Simulation summary

1. CdAs2O6 in P-31m, trigonal: G0W0 from r2SCAN min. Eg^dir (G0W0, r2SCAN start) 5.30 eV, energy of the minimum direct gap above Eg in r²SCAN-based G₀W₀ 0.44 eV
2. SrCaSi in Pnma, orthorhombic, start: r²SCAN: G0W0 from r2SCAN min. Eg^dir (G0W0, r2SCAN start) 1.03 eV, energy of the minimum direct gap above Eg in r²SCAN-based G₀W₀ 0.02 eV
3. Ra8Bi4O17 in Cm, monoclinic: G0W0 from r2SCAN min. Eg^dir (G0W0, r2SCAN start) 2.33 eV, energy of the minimum direct gap above Eg in r²SCAN-based G₀W₀ 0.06 eV
4. bixbyite Tm2O3: G0W0 from r2SCAN (remark: 4f levels left out) min. Eg^dir (G0W0, r2SCAN start) 6.32 eV, energy of the minimum direct gap above Eg in r²SCAN-based G₀W₀ 0.02 eV [experiment: band gap = 5.4 eV (optical edge)]
5. InNbO4 in P2/c, monoclinic: G0W0 from r2SCAN min. Eg^dir (G0W0, r2SCAN start) 5.17 eV, energy of the minimum direct gap above Eg in r²SCAN-based G₀W₀ 0.12 eV
6. Cs2HgSiTe4 in I-42m, tetragonal: G0W0 from r2SCAN min. Eg^dir (G0W0, r2SCAN start) 2.43 eV, energy of the minimum direct gap above Eg in r²SCAN-based G₀W₀ 0.25 eV
7. K2Ca3Br8 in C2/m: G0W0 from r2SCAN min. Eg^dir (G0W0, r2SCAN start) 7.72 eV, energy of the minimum direct gap above Eg in r²SCAN-based G₀W₀ 0.09 eV
8. Ca4ZnO5 in C2/m: G0W0 from r2SCAN min. Eg^dir (G0W0, r2SCAN start) 5.66 eV, energy of the minimum direct gap above Eg in r²SCAN-based G₀W₀ 0.11 eV
9. pyrochlore Bi2Zr2O7: G0W0 from r2SCAN min. Eg^dir (G0W0, r2SCAN start) 4.24 eV, energy of the minimum direct gap above Eg in r²SCAN-based G₀W₀ 0.00 eV [experiment: Bi2Zr2O7 (defect fluorite, Fm-3m): band gap = 2.27 eV (powder, UV-Vis-NIR diffuse reflectance)]
10. monoclinic Ga2S3 in Cc: G0W0 from r2SCAN min. Eg^dir (G0W0, r2SCAN start) 3.35 eV, energy of the minimum direct gap above Eg in r²SCAN-based G₀W₀ 0.00 eV [experiment: band gap = 3.2 eV]
11. tetragonal AgInS2: G0W0 from r2SCAN min. Eg^dir (G0W0, r2SCAN start) 1.55 eV, energy of the minimum direct gap above Eg in r²SCAN-based G₀W₀ 0.00 eV [experiment: band gap = 1.9 eV (chalcopyrite, direct, at unspecified low temperature, electroreflectance)]
12. BaSb2O6 in P-31m, trigonal: G0W0 from r2SCAN min. Eg^dir (G0W0, r2SCAN start) 5.79 eV, energy of the minimum direct gap above Eg in r²SCAN-based G₀W₀ 0.14 eV
13. B20 RuSi, start: r²SCAN: G0W0 from r2SCAN min. Eg^dir (G0W0, r2SCAN start) 0.55 eV, energy of the minimum direct gap above Eg in r²SCAN-based G₀W₀ 0.11 eV [experiment: band gap = 0.31 eV (activated resistivity)]
14. ordered MoTe0.5S1.5 in P3m1, trigonal, start: r²SCAN: G0W0 from r2SCAN min. Eg^dir (G0W0, r2SCAN start) 1.09 eV, energy of the minimum direct gap above Eg in r²SCAN-based G₀W₀ 0.51 eV
15. Y2(SeO3)2(SeO4) in C2/c, monoclinic: G0W0 from r2SCAN min. Eg^dir (G0W0, r2SCAN start) 7.18 eV, energy of the minimum direct gap above Eg in r²SCAN-based G₀W₀ 0.06 eV